Calculated properties

| Compound | Space group | System | Method | Calculated band gap [eV] | measured |
|---|---|---|---|---|---|
| HfS | I4₁md, tetragonal | - | PBEsol | 0.00 | - |
| Rb₂SrCdAs₂ | P4̄m2, tetragonal | - | MN15-L | 0.68 | - |
| NaScGeO4 | I-4 | - | DD-RSH-CAM | 8.19 | - |
| Al₅PAsSb₃ | Imm2, orthorhombic | - | evGW0@r2SCAN | 1.73 | - |
| SrAuCuSi₂ | I4̄m2, tetragonal | +0.8% [001] uniaxial strain | LDA | 0.00 | - |
| Sc₅Y₃N₈ | P4mm, tetragonal | - | r2SCAN+D3(BJ)-ATM | 0.45 | - |
| HfMo2SiC4 | P3m1 | on the lattice of TiMo2SiC4 | HSE06 | 0.00 | - |
| CaAl2Se4 | I-4 | - | GW (G₀W₀@r2SCAN) | 4.67 | - |
| MgZnSSe | Pmm2, orthorhombic | - | GW (G₀W₀@HSE06) | 3.92 | - |
| ordered PbSe₀.₅Te₀.₅ | R3̄m, rhombohedral | - | r²SCAN | 0.89 | PbSe0.5Te0.5 (alloy, Fm-3m): band gap 0.3 eV (300 K, optical gap) |
| SnGeSi | P3m1, trigonal | (0001) biaxial strain, ε = -2% | revTPSS | 0.00 | - |
| Pt2IrSi3 | P4/mmm | - | LDA | 0.00 | - |
| NaAuBaTeSe | P2, monoclinic | -0.8% [010] uniaxial strain | HSE06 | 2.72 | - |
| Na₂TlBiI₃Br₃ | P1, triclinic | - | HSE06 | 3.11 | - |
| Ag₂ZnPbS₂Te₂ | Fmm2, orthorhombic | - | LDA | 0.00 | - |
| Ca₃La₂ | R3̄m, rhombohedral | under 8 GPa pressure | HISS | 0.00 | - |
| cubic CdS | F4̄3m, cubic | shear strain of +4.5% between the [001] and [110] directions | HSE06 | 2.03 | unstrained CdS (sphalerite, F-43m): band gap 2.4 eV |
| BeZn4S5 | I-4m2 | - | B1WC | 3.59 | - |
| LiLaNCl | R3m | - | HSE06 | 3.25 | - |
| Ni₂PtAg₃Bi₆ | R3̄, rhombohedral | (0001) biaxial strain, ε = -1% | r2SCAN+SOC | 0.00 | - |
| In4AsPSb2 | I-4 | +2% uniaxial strain along [001] | r2SCAN+D3(BJ)-ATM | 0.26 | - |
| Cd₂Zn₄S₂TeSe₃ | C2, monoclinic | - | r²SCAN | 1.41 | - |
| PbPO₂Br | I4mm, tetragonal | - | SCAN | 0.91 | - |
| Hg₆S₃Se₂Te | P3m1, trigonal | at the lattice parameters of Cd₆S₃Se₂Te | HISS | 0.00 | - |